When InN (P63mc) is measured, the Vickers hardness is 11.2 GPa and the Debye temperature is 660 K (298 K). When InN (P63mc) is measured, the C44 is 55 GPa (film, grazing-incidence inelastic x-ray scattering). According to optB88-vdW, wurtzite InN (P63mc) (remark: doubtful) has a second-order elastic constant C$_{44}$ of 43.84 GPa, a Poisson's ratio ν$_H$ in the Hill approximation of 0.319, an empirically estimated Vickers hardness of 7.555 GPa, a longitudinal sound speed in the polycrystalline material of 5.352 km/s, a polycrystalline transverse sound velocity of 2.760 km/s and a Debye characteristic temperature from elastic data of 363.0 K. At the MACE-MPA-0 (machine-learned potential) level, SnMgN$_2$ (P3m1) shows a second-order elastic constant C$_{44}$ of 50.39 GPa, a Poisson's ratio ν$_H$ in the Hill approximation of 0.301, a longitudinal sound speed in the polycrystalline material of 6.189 km/s, a polycrystalline transverse sound velocity of 3.302 km/s and a Debye characteristic temperature from elastic data of 450.4 K. At the PET-OMat-S (machine-learned potential) level, CoRuNbTi (P4mm) shows a second-order elastic constant C$_{44}$ of 77.76 GPa, a Poisson's ratio ν$_H$ in the Hill approximation of 0.327, a longitudinal sound speed in the polycrystalline material of 5.771 km/s, a polycrystalline transverse sound velocity of 2.925 km/s and a Debye characteristic temperature from elastic data of 398.5 K. At the DFT-r2SCAN level, Heusler InAg$_2$Li shows a second-order elastic constant C$_{44}$ of 42.65 GPa and a Poisson's ratio ν$_H$ in the Hill approximation of 0.370. According to DFT-PBE, GaInAsSb (P3m1) (using the InAlAsSb cell parameters) (remark: doubtful) has a second-order elastic constant C$_{44}$ of 21.32 GPa, a Poisson's ratio ν$_H$ in the Hill approximation of 0.272, a longitudinal sound speed in the polycrystalline material of 3.872 km/s, a polycrystalline transverse sound velocity of 2.167 km/s and a Debye characteristic temperature from elastic data of 231.4 K. According to PET-OMat-S (machine-learned potential), Mo2W3N5 (P-6m2) has a second-order elastic constant C$_{44}$ of 85.18 GPa, a Poisson's ratio ν$_H$ in the Hill approximation of 0.335, a longitudinal sound speed in the polycrystalline material of 6.331 km/s, a polycrystalline transverse sound velocity of 3.151 km/s and a Debye characteristic temperature from elastic data of 483.8 K. According to SevenNet-0 (machine-learned potential), Cu$_3$MgO$_4$ (P3m1) has a second-order elastic constant C$_{44}$ of 16.69 GPa, a Poisson's ratio ν$_H$ in the Hill approximation of 0.426, a longitudinal sound speed in the polycrystalline material of 5.330 km/s, a polycrystalline transverse sound velocity of 1.910 km/s and a Debye characteristic temperature from elastic data of 283.9 K. According to SevenNet-l3i5 (machine-learned potential), Ti3Hf3C4Si2 (P3m1) has a second-order elastic constant C$_{44}$ of 118.5 GPa, a Poisson's ratio ν$_H$ in the Hill approximation of 0.256, a longitudinal sound speed in the polycrystalline material of 6.232 km/s, a polycrystalline transverse sound velocity of 3.571 km/s and a Debye characteristic temperature from elastic data of 496.7 K. At the DFT-PBEsol level, B1 BiLa shows a second-order elastic constant C$_{44}$ of 16.14 GPa. At the PET-MAD-S 1.6 (machine-learned potential) level, Ga$_2$PAs (P-4m2) (using the Al$_2$PAs cell parameters) shows a second-order elastic constant C$_{44}$ of 57.04 GPa, a Poisson's ratio ν$_H$ in the Hill approximation of 0.228, a longitudinal sound speed in the polycrystalline material of 5.189 km/s, a polycrystalline transverse sound velocity of 3.081 km/s and a Debye characteristic temperature from elastic data of 364.1 K. According to DFT-PBE, cubic PbCsF$_3$ (Pm-3m) (at 2 GPa) has a second-order elastic constant C$_{44}$ of 10.45 GPa, a Poisson's ratio ν$_H$ in the Hill approximation of 0.335, a longitudinal sound speed in the polycrystalline material of 3.510 km/s, a polycrystalline transverse sound velocity of 1.749 km/s and a Debye characteristic temperature from elastic data of 207.1 K. According to PET-OMAD-S+D3(BJ) (machine-learned potential), AsI$_3$ (P-31m) has a second-order elastic constant C$_{44}$ of 5.73 GPa, a Poisson's ratio ν$_H$ in the Hill approximation of 0.259, a longitudinal sound speed in the polycrystalline material of 2.325 km/s, a polycrystalline transverse sound velocity of 1.326 km/s and a Debye characteristic temperature from elastic data of 136.9 K. According to Stillinger-Weber (force field), HgCdSTe (R3m) has a second-order elastic constant C$_{44}$ of 19.69 GPa, a Poisson's ratio ν$_H$ in the Hill approximation of 0.322, a longitudinal sound speed in the polycrystalline material of 3.417 km/s, a polycrystalline transverse sound velocity of 1.752 km/s and a Debye characteristic temperature from elastic data of 190.0 K. According to SevenNet-l3i5+D3(BJ) (machine-learned potential), InGa3Se4 (P3m1) has a second-order elastic constant C$_{44}$ of 6.52 GPa and a Poisson's ratio ν$_H$ in the Hill approximation of 0.315. According to GFN1-xTB (tight binding), Ga$_6$P$_5$As (R3) has a second-order elastic constant C$_{44}$ of 30.76 GPa. At the PET-MAD-S 1.6 (machine-learned potential) level, TiHf$_2$C$_2$N (I4mm) shows a second-order elastic constant C$_{44}$ of 149.8 GPa, a Poisson's ratio ν$_H$ in the Hill approximation of 0.186, a longitudinal sound speed in the polycrystalline material of 6.512 km/s, a polycrystalline transverse sound velocity of 4.042 km/s and a Debye characteristic temperature from elastic data of 587.5 K.